gamma-NiZrH₃ by DFT-r2SCAN => density 6.45 g/cm^3, energy above the convex hull of competing phases -99 meV per atom, E_coh 3.95 eV per atom, electronic density of states at the Fermi level N(EF) 0.25 per eV per atom
AlAgF₆ (R3̄) by DFT-r2SCAN => cell volume per atom 11.7 Å3/atom
MnSbS₂Br (C2/m) by DFT-HSE06 => computed energy band gap 2.26 eV
ZrCoH3 (Cmcm), (010) surface by DFT-r2SCAN => workfunction 3.18 eV
Ir₂Ta (0 0 1) surface (Pnma) by DFT (LDA) => surface energy σ 2.96 J/m²
MgLiGeSe₃ (P3̄1m) by DFT-HSE06 => computed energy band gap 2.58 eV
ZrNbC2 (I41/amd), (001) surface by DFT-r2SCAN => workfunction 3.47 eV
WMnAg₂O₆ (0001) surface (P3̄1c), slab: large by the study of adsorption in HSE06 (starting from r2SCAN's structures) => ΔE_ads(CO) at the HSE06 level -0.70 eV
IrFeSc₄RbTe₂ (P4/mmm) by DFT-r2SCAN => density 5.45 g/cm^3, energy above the convex hull of competing phases 55 meV per atom, E_coh 4.62 eV per atom, electronic density of states at the Fermi level N(EF) 0.47 per eV per atom
VFeO₄ (P3₁21) by r2SCAN+U => maximum atomic magnetic moment μ_max 3.78 μ_B, saturation magnetisation μ_0M_s 0.00 T, min(E_non-FM) − EFM -18.3 meV per magnetic atom; vs experimental value: VFeO4 (P-1): ordered moment = 4.51 μB (for Fe, the largest of three sites, along the ellipse's major axis, at 2 K, by neutron diffraction)
TiFeIrAl (F-43m) by DFT-r2SCAN => magnetic moment per atom 0.00 μ_B/atom
CuAsTe (Pbcn) by DFT-r2SCAN => cell volume per atom 24.7 Å3/atom
CeMgV2O8 (C2/m), (11-2) surface by DFT-r2SCAN => surface energy σ 0.52 J/m²
Ca2AuO2Cl (R-3m) by the study of doping limits (r2SCAN, against HSE06's band edges) => Fermi-level limit for hole doping, measured upward from the top of the valence band -0.39 eV, n-type doping limit below the conduction band minimum 1.39 eV
Mg₁₉Ca₂₀Ba₂₀Si₃P₃₈ (Cm), spin polarisation off by LAK => density 3.26 g/cm^3
TaIr3Au2 (P-3m1), (0001) surface by DFT-r2SCAN => workfunction 4.95 eV